Simulation summary

PBEsol run on RuTiGe (P4/nmm), (001) surface, film 18.2 angstroms in thickness finished: surface energy = 1.0 J/m2
rev-vdW-DF2 run on 1T-SnSe2, ultrathin sheet, 4 ML finished: ionization potential = 6.0 eV
PBE run on PdPtGeSi (Pmn21), (100) surface, film 3.6 angstroms in thickness finished: calculated band gap = 0.0 eV
PBE run on zinc blende CdTe, neutral cadmium antisite on the tellurium site, calculated in a cell of 32 atoms finished: mean outward shift of the defect site's first shell of neighbours = 0.060 Å, largest shift of a host atom = 0.060 Å
r²SCAN+D3(BJ) run on BiSb3S6 (Cm) (remark: doubtful: the cell and its end members may not have kept one structure) finished: energy of mixing from Sb2S3 and Bi2S3 in the C2/m structure = 7.219 meV/atom
SevenNet-0+D3(BJ) (machine-learned potential) run on α-quartz SiO2 (P3121), (0001) surface, 7.4 Å film finished: surface energy = 2.4 J/m2 [expt.: SiO2 (quartz, P3121): mean surface energy = 0.78 J/m² (powder)]
PBE run on AgLiCl2 (P4/mmm) (remark: doubtful: it includes the strain energy of another functional's geometry) finished: energy of mixing from LiCl and AgCl in the Fm-3m structure = 30.73 meV/atom
r²SCAN+D3(BJ) run on MgGeN2 (R3m), (11-20) surface, film 8.0 angstroms in thickness finished: ionization potential = 5.1 eV
r2SCAN run on MgCsF3 (Pm-3m), indium dopant on a magnesium site, 12.5% In doping finished: lattice constant a = 4.241 Å, mean distance from the doped site to its 6 nearest neighbours = 2.309 Å, change in volume per atom = 4.037 %
PBEsol run on TiLi5NAs2 (P4/mmm), vanadium dopant on a titanium site, sublattice concentration 1/4 finished: lattice constant a = 5.494 Å, lattice constant c = 3.947 Å, mean distance from the doped site to its 2 nearest neighbours = 1.925 Å, change in volume per atom = -1.044 %
PBEsol run on SnSi6C7 (R3m), gallium dopant on a silicon site (site 4 of 6), 5.56% Ga doping finished: lattice constant a = 3.152 Å, lattice constant c = 54.61 Å, mean distance from the doped site to its 4 nearest neighbours = 2.027 Å, change in volume per atom = 0.770 %
PBEsol+D3(BJ) run on Mg2GeSiN4 (P21), neutral magnesium vacancy (site 2 of 2), 32-site supercell, all Δμ = 0 relative to the elemental phases (remark: doubtful: it includes the strain energy of another functional's geometry) finished: formation energy = 7.1 eV
PBEsol run on FeCo, slab cut parallel to the (110) plane, thickness ~10 Å, Pt replacing the outermost Fe atoms finished: mean distance to the nearest neighbour = 2.387 Å, height between the outermost atoms = 8.292 Å, distance from a replaced site to the nearest atom of the rest of the film = 2.437 Å
LAK run on L12 Ag3In (Pm-3m), neutral In vacancy, 32-atom cell (remark: doubtful: the k-mesh, or the interpolation on it, may be too coarse) finished: density of states within about 0.4 eV of the Fermi level = 0.267 states/eV per atom
HSE06@PBE run on YBiO2Te (I4mm), (100) surface, film 7.8 angstroms in thickness finished: calculated band gap = 2.0 eV
PBE run on CoNiSi4 (R-3m) finished: density of states within about 0.4 eV of the Fermi level = 0.206 states/eV per atom
RPBE run on AlSb, slab cut parallel to the (110) plane, roughly 9 angstroms thick finished: calculated smallest direct gap = 1.329 eV
rev-vdW-DF2 run on Mn2P2As3Cl3 (P31m), ultrathin sheet, 1L nanosheet finished: density of states within about 0.2 eV of the Fermi level = 0.281 states/eV per atom, spin polarisation near the Fermi level = 99.97 %, largest spin moment on one atom = 3.771 μB
vdW-DF-C09 run on MnGaAlSe4 (R3m), sheet, 2 layers finished: density of states within about 0.2 eV of the Fermi level = 0.252 states/eV per atom, spin polarisation near the Fermi level = 21.51 %, largest spin moment on one atom = 4.269 μB
LDA run on fcc Cu, (110) surface, film 7.5 angstroms in thickness finished: calculated band gap = 0.0 eV [expt.: bulk Cu (Fm-3m): band gap = 0 eV (a metal, no gap)]
PBEsol run on L12 Ag3Au (Pm-3m) finished: calculated band gap = 0.0 eV
HSE06@PBE run on Ga4Te3S (P3m1), neutral sulfur antisite on the tellurium site (site 3 of 3), (0001)-oriented, in-plane biaxial strain of -2%, supercell size 32 atoms finished: calculated widest gap near the Fermi level = 0.940 eV, calculated gap between filled and empty levels = 0.940 eV
HSE06@PBE run on Mo2WS6 (Cm) finished: calculated band gap = 1.3 eV
PET-MAD-S 1.6 (machine-learned potential) run on Zn2HgSeTe2 (Imm2), (100) surface, film 6.4 angstroms in thickness finished: surface energy = 0.3 J/m2
PBE run on rock salt TiN, (001) surface, film 12.8 angstroms in thickness finished: work function = 2.9 eV [expt.: TiN (Fm-3m): work function = 3.74 eV]
PET-OMat-S (machine-learned potential) run on Zn3Hg2S5 (R3m), (11-20) surface, film 5.9 angstroms in thickness finished: surface energy = 0.3 J/m2
r2SCAN run on ScY2LaO6 (R3) (remark: doubtful: it includes the strain energy of another functional's geometry) finished: energy of mixing from Y3ScO6 and La3ScO6 in the R3 structure = -10.62 meV/atom
optB86b-vdW run on Sn2Ge6TeSSe6 (Cm) finished: hole mass (harmonic mean over directions) = 0.427 m_e
PBE run on Al2PbS4 (Cccm), neutral sulfur vacancy (site 2 of 2), 28-site supercell, all Δμ = 0 relative to the elemental phases (remark: doubtful: it includes the strain energy of another functional's geometry) finished: formation energy = 3.2 eV
LDA run on HfZrO3Te (Pmm2), sheet, 2 layers (remark: doubtful) finished: ionization potential = 5.1 eV
PBE+D3(BJ) run on Mo3NbS5Se3 (P3m1) finished: lattice constant a = 3.235 Å, lattice constant c = 24.35 Å
r2SCAN run on NbVO4 (I-4m2), (100) surface, film 3.9 angstroms in thickness finished: ionization potential = 5.2 eV